Q: What does HSE03 give for a sheet of MoO3 (+0.5% uniaxial strain in its plane, at right angles to a shortest lattice vector)?
A: The IP is 9.46 eV.

Task: estimate the mBJ result for PbAs$_2$S$_4$ (Pnma) (at a pressure of 1.5 GPa).
Answer: orientationally averaged effective hole mass (harmonic average) 0.885 m_0

Task: estimate the r2SCAN result for CaNi$_2$As$_2$ (I4/mmm).
Answer: theoretical density 6.236 g cm⁻³, average nearest-neighbor distance 2.505 Å, lattice constant a 4.056 Å, lattice parameter c 9.949 Å and mean distance d$_{avg}$ of the 4 nearest atoms from the Ni site 2.342 Å
As measured, it has a = 4.053, c = 9.9 Å.

Q: What does MACE-MPA-0 (machine-learned potential) give for Mn$_2$Fe$_3$ (C2/m)?
A: The average volume per atom is 11.0 Å3/atom.

Task: estimate the PBE result for rubidium bromide (Fm$\bar{3}$m) (at the lattice parameters of KBr).
Answer: static dielectric constant 4.5
In experiments on unstrained RbBr (Fm-3m), the static permittivity is 4.86 (298 K).

Task: estimate the PBEsol result for B$_2$NP (R3m).
Answer: average volume per atom 8.7 Å3/atom

Q: What does r2SCAN give for CdHgS2 (Cm) (-1% uniaxial strain along [100])?
A: The average volume per atom is 25.8 Å3/atom.

Task: estimate the PBEsol result for MnCO3 (R-3c) (at 5 GPa) (remark: without LO-TO splitting).
Answer: maximum zone-center phonon frequency (no LO-TO splitting) 1423 cm⁻¹
As measured, MnCO3 (R-3c) at ambient pressure has a highest zone-centre phonon of 1414 cm⁻¹ (single crystal, Raman).

Task: estimate the PET-MAD-S 1.6 (machine-learned potential) result for K2HF (P4/mmm) (+3% biaxial strain in the (110) plane).
Answer: strain energy 6.268 meV per atom and mean in-plane stress (negative in compression) 1.523 GPa

Task: estimate the LDA result for Sn₃SSeTe (I4mm) (+2% biaxial strain in the (100) plane, other dimensions held).
Answer: calculated smallest direct gap 0.313 eV

Q: What does PBE+D3(BJ) give for ordered WS$_{1.75}$Se$_{0.25}$ (P3m1) (+3.6% shear deformation between [1$\bar{1}$00] and [0001])?
A: The calculated smallest direct gap is 1.388 eV.

Task: estimate the MACE-MPA-0 (machine-learned potential) result for AuIn (P4/mmm) (+2% uniaxial strain along [001]).
Answer: strain energy 0.209 meV per atom and σ (uniaxial, tension positive) 0.116 GPa

Task: estimate the MACE-MPA-0 (machine-learned potential) result for Bi$_2$Pb$_2$O$_7$ (Fd$\bar{3}$m).
Answer: compression modulus 101 GPa

Task: estimate the LDA result for GePbCSn (R3m).
Answer: D(E) averaged from about 0.2 eV below to about 0.2 eV above E$_F$ 0.191 states/eV per atom and Fermi-surface average of v$_F$ 4.801 10⁵ m/s

Task: estimate the LDA result for a 2D sheet of ordered Sn$_{0.5}$Ge$_{0.5}$STe$_{0.25}$Se$_{0.75}$ (remark: doubtful).
Answer: vacuum work function 5.75 eV

Task: estimate the PBEsol result for La$_2$ZnVO$_6$ (P4/mmm).
Answer: E$_{form}$ -2.71 eV/atom